- Ag2PbIrBr8 (space group P2/m): r2SCAN+rVV10 average volume per atom 28.0 A^3/atom
- LaCu0.5Rh1.5Si2 (space group I4/mmm), disordered solid solution: r²SCAN average volume per atom 17.5 A^3/atom
- 6H-BaFeO3 (space group P63/mmc): r²SCAN average volume per atom 12.5 A^3/atom [experiment: BaFeO3 (R3m): volume 13.08 Å³/atom (293 K, diffraction)]
- monoclinic SiSeS (space group C2/m): r2SCAN+rVV10 average volume per atom 26.3 A^3/atom
- In0.208Sc1.792O3 (space group Ia-3), random alloy: r²SCAN average volume per atom 12.0 A^3/atom
- Pd0.492Cu0.508 (space group Fm-3m), disordered solid solution: r²SCAN average volume per atom 13.3 A^3/atom
- orthorhombic Cu2GeTe3 (space group Imm2): r2SCAN+rVV10 average volume per atom 26.4 A^3/atom
- V2CP MAX phase: r²SCAN average volume per atom 11.0 A^3/atom
- Y2.167In3.833WO12 (space group R-3), random alloy: r²SCAN average volume per atom 12.8 A^3/atom
- Zn0.5Mg0.5V2O4 (space group I41/a), disordered solid solution: r2SCAN+U average volume per atom 10.7 A^3/atom
- WTe1.767Se0.233 (space group P63/mmc), disordered solid solution: r2SCAN+rVV10 average volume per atom 25.2 A^3/atom
- rhombohedral TaS2 (space group R-3m): r2SCAN+rVV10 average volume per atom 19.7 A^3/atom [experiment: TaS2 (Fmm2): volume 35.06 Å³/atom (diffraction)]
- Zn0.25Mg0.75Al2O4 (space group Fd-3m), disordered solid solution: r²SCAN average volume per atom 9.4 A^3/atom
- Ca0.75La0.25VO3 (space group Pnma), disordered solid solution: r2SCAN+U average volume per atom 11.1 A^3/atom
- Zn0.25Cd0.75Te (space group P63mc), disordered solid solution: r2SCAN+rVV10 average volume per atom 32.9 A^3/atom
- Ga1.5Y0.5Se3 (space group Cc), disordered solid solution: r²SCAN (remark: The cell didn't keep the structure that is given, since its atoms moved up to 1.9 Å from their sites, so its values are those of a distorted form) average volume per atom 27.3 A^3/atom